{"formula": "La2Pt4Ga3Sb", "sg": "P-4m2", "xc": "r²SCAN", "5p orbital population per Sb atom (occupied states)": 3.2, "occupied Sb 5p band centre relative to EF [eV]": -4.31}
{"formula": "potassium sulfide", "sg": "P6_3/mmc", "xc": "r2SCAN+rVV10 shifted to the HSE06 gap", "refractive index for 589 nm light polarised normal to the c axis": 1.96, "index of refraction along c at a wavelength of 589 nm": 1.93}
{"formula": "Y2As", "sg": "Pnma", "xc": "r2SCAN+rVV10", "volume [Å³/atom]": 25.8}
{"formula": "Ba2PdCu3", "sg": "Fmmm", "xc": "r²SCAN", "average interband ε₂ between 800 and 2500 nm": 18}
{"formula": "HS2IO8", "sg": "P21/c", "xc": "r2SCAN+rVV10 shifted to the HSE06 gap", "n∞": 1.79, "electronic contribution to the dielectric constant": 3.22, "optical constant n at 589 nm": 1.83, "birefringence Δn at long wavelengths": 0.273, "Δn at 589 nm": 0.308, "reciprocal dispersive power": 28}
{"formula": "Ca1 Cu2 In3", "sg": "Cmcm", "xc": "r²SCAN", "CIELAB lightness L*": 86, "color coordinate a*": -1, "b* coordinate in CIELAB colour space": 0.00, "CIE 1976 a,b chroma": 1}
{"formula": "Ag2 Ba1 Mg4", "sg": "R-3m", "xc": "r²SCAN", "400–700 nm absorption cross section per volume of a sphere in water in the small-particle limit [μm²/μm³]": 17, "700–1350 nm absorption cross section per volume of a sphere in water in the small-particle limit [μm²/μm³]": 4.6}
{"formula": "Pd1 Sb1 Sn1", "sg": "P2_1/c", "xc": "r²SCAN", "remark": "metallic, and in good metals electrons carry most of the heat", "Pugh's ductility index (B/G)": 2.29, "compressional wave velocity [km/s]": 4.10, "shear sound velocity [km/s]": 2.15, "average speed of sound [km/s]": 2.41, "Debye characteristic temperature [K]": 252, "minimal lattice thermal conductivity (k_min) [W/m-K]": 0.58}
{"formula": "K2 Np2 Te6 U1", "sg": "C2/m", "xc": "r2SCAN+rVV10", "E_form [eV atom⁻¹]": -1.29}
{"formula": "K2LaPuO6", "sg": "Fm-3m", "xc": "r2SCAN+U", "3p orbital population per K atom (occupied states)": 6.0, "occupied K 3p band centre relative to the VBM [eV]": -11.94, "5d orbital population per La atom (occupied states)": 1.2, "occupied La 5d band centre relative to the VBM [eV]": -2.24, "4f orbital population per La atom (occupied states)": 0.3, "occupied La 4f band centre relative to the VBM [eV]": -1.27}
{"formula": "kalicinite (potassium bicarbonate)", "xc": "r2SCAN+rVV10", "principal EFG component Vzz at the K site [×10²¹ V/m²]": 1.05, "η of the EFG at K": 0.27, "K quadrupolar coupling constant CQ (absolute value) [MHz]": 1.54, "highest ν_NQR(K) [MHz]": 0.778, "principal EFG component Vzz at the H site [×10²¹ V/m²]": 2.14, "η of the EFG at H": 0.21, "expt.": "field gradient asymmetry = 0.24 (for K, by nuclear magnetic resonance), quadrupole coupling = 1.5 MHz (for K, give or take 0.2, for ³⁹K, by nuclear magnetic resonance)"}
{"formula": "As2 P1 Sn3", "sg": "I4/mmm", "xc": "r²SCAN", "mean atoms-in-molecules (AIM) charge on Sn [e]": 0.80, "mean atoms-in-molecules (AIM) charge on As [e]": -0.74, "mean atoms-in-molecules (AIM) charge on P [e]": -0.92}